P substituting for Se in MgSe in P42/mnm (1 in 16) was studied in hybrid DFT (HSE06), where its ΔE_sub equals 3.02 eV.

A 2D slab of SnPt2Se6 was studied in revTPSS, where its E_vac − E_VBM equals 5.91 eV.

A neutral O vacancy (site 3 of 3) in Sr3IrO6 in P21/c (40-atom cell, from the pure elements) was studied in DFT (r2SCAN) (remark: not the ground state), where its energy of formation equals 3.15 eV.

Within DFT (LDA), a neutral oxygen vacancy defect (4-fold site) in Li2SiO3 in Cmc2_1 (36 atoms per supercell, pure elements as reference) (remark: doubtful: it includes the strain energy of another functional's geometry) is found to have an energy of formation of 6.22 eV.

Within DFT (r2SCAN), Hf substituting for Ca in Ba2SrCa in Cm (1 in 9) (remark: doubtful: a missing or small moment may come from starting with too little spin, or none) is found to have a density of states within about 0.4 eV of the Fermi energy of 1.426 states/eV per atom.

Within TM, a neutral yttrium-on-copper antisite defect in YCu4Zn2 in I4/mmm (28 atoms per supercell, pure elements as reference) (remark: doubtful: it includes the strain energy of another functional's geometry) is found to have an energy of formation of 1.54 eV.

Measurements on bulk Cu2CdGeS4 (orthorhombic wurtzite-like, Pmn21) find a band gap of 2.05 eV (quoted from earlier experiment). Within hybrid DFT (HSE06), the (100) surface of Cu2CdGeS4 in I-42m (10.9 Å film) is found to have a calculated minimum direct band gap of 1.742 eV.

N substituting for O (site 2 of 2) in CuAsO4 in C2/c (3.12% N) was studied in LC-ωPBE, where its calculated width of the largest electronic gap close to E_F equals 7.755 eV, its calculated electronic gap between occupied and empty levels equals 7.755 eV, its total spin moment m_s of the cell equals 1 Bohr magnetons and its highest spin moment of any atom equals 0.794 Bohr magnetons.

Yttrium on the ytterbium site (9-fold site) in Yb5Ag3 in Fmmm (1 of 20 replaced) was studied in SOGGA11, where its density of states within about 0.4 eV of the Fermi energy equals 0.623 states/eV per atom.

Within DFT (r2SCAN), the (10-10) surface plane of Y3PdAl3Si2 in P-62m (slab thickness = 17.8 Å) is found to have a surface energy per unit area of 1.25 J/m².

Sc4Cu2ZnAl in R-3m was studied in DFT-PBEsol, where its lowest q = 0 optical phonon frequency ν_opt (minus sign if imaginary) equals 75.87 cm⁻¹.

Within DFT (r2SCAN), Pb4CdSe2STe2 in Cm is found to have a formation energy from the elements of -0.58 eV atom⁻¹.